Computed values

crystal  symmetry  case  functional  remark  result  experiment
Mn2IrPtSn2  P-4m2  -  r²SCAN+rVV10  doubtful  magnetic moment 1.31 μB per atom  MnPt0.5Ir0.5Sn (alloy, cubic half-Heusler, F-43m): saturation moment per atom = 0.9267 μB (5 K, SQUID-VSM isothermal magnetisation)
orthorhombic Zn3SSeTe  Imm2  phosphorus substitutional on selenium, 1 out of 5  MACE-MPA-0 (machine-learned potential)  -  substitution energy 1.05 eV  -